Calculations on KMoO(PO4)Cl (P4/nmm) with r²SCAN+U yield a calculated band gap E_g of 2.34 eV.
With DD-r²SCANH with spin-orbit coupling, we obtain for tetragonal TlInTe2 (I4/mcm) a calculated band gap E_g of 0.98 eV. Experimentally, it has a band gap of 0.86 eV (indirect).
With HSE06, we obtain for Ag2HgSiSe3S (Pmn2_1) a calculated band gap E_g of 1.24 eV.
With r²SCANh, we obtain for Ca3Ga2Ge3O12 garnet a calculated band gap E_g of 4.98 eV.
With DD-RSH-CAM with spin-orbit coupling, we obtain for Mg2CdZn2Te5 (I-4m2) a calculated band gap E_g of 2.59 eV.
Calculations on SrAl2S4 (Fddd) with r²SCANh yield a calculated band gap E_g of 4.78 eV.
With r²SCANh, we obtain for Ba2ZnTeO6 (C2/m) a calculated band gap E_g of 3.82 eV. In experiments on Ba2ZnTeO6 (12-layer polytype, R-3m), the band gap is 3.52 eV (powder, UV-visible absorption).
Calculations on Ga2GeSe (I-42d) with HSE06 yield a calculated band gap E_g of 1.28 eV.
With HSE06, we obtain for Ba4CaZr5O15 (P4/mmm) a calculated band gap E_g of 4.65 eV.
With TASK, we obtain for zircon-type TaBO4 a calculated band gap E_g of 4.62 eV.
Calculations on MnCoGe4 (I4/m) with r2SCAN yield a calculated band gap E_g of 0.00 eV.
With HSE06, we obtain for Pb3CrO6 (Cmc21) a calculated band gap E_g of 2.39 eV.
With OFR2, we obtain for C15b HfNi5 a calculated band gap E_g of 0.00 eV.
With HSE06, we obtain for Ca2GdO3 (P-3m1) a calculated band gap E_g of 0.00 eV.
With HSE06, we obtain for pyrochlore Y2Ti2O7 a calculated band gap E_g of 4.52 eV.
Calculations on Ba2InO3F (P4/nmm) with HSE06 yield a calculated band gap E_g of 3.63 eV. Experiment gives Ba2InO3F (P4/nmm) a band gap of 4.28 eV (powder, diffuse reflectance).
Calculations on NaAl6Sb7Te8Cl24 (P1) with r²SCAN+rVV10 yield a calculated band gap E_g of 1.59 eV.
With HSE06, we obtain for K4Pd(PO4)2 (P-1) a calculated band gap E_g of 3.95 eV.
Calculations on TiIr3Al2 (C2/m) with r2SCAN yield a calculated band gap E_g of 0.00 eV.
With HSEsol, we obtain for AgZn2InTe4 (I-4) a calculated band gap E_g of 1.31 eV.
Calculations on CsLuCdTe3 (Cmcm) with G0W0 with spin-orbit coupling yield a calculated band gap E_g of 2.57 eV.
Calculations on Sm2Rh3Ga9 (Cmcm) with r2SCAN (remark: 4f levels left out) yield a calculated band gap E_g of 0.00 eV.
Calculations on Ag2InGaTe4 (I-4) with G0W0 with spin-orbit coupling yield a calculated band gap E_g of 0.93 eV. As measured, AgGa0.5In0.5Te2 (alloy, I-42d) has a band gap of 1.16 eV (film, 295 K, optical absorption edge).
With HSE06, we obtain for FeSb2O6 (P42/mnm) a calculated band gap E_g of 0.46 eV.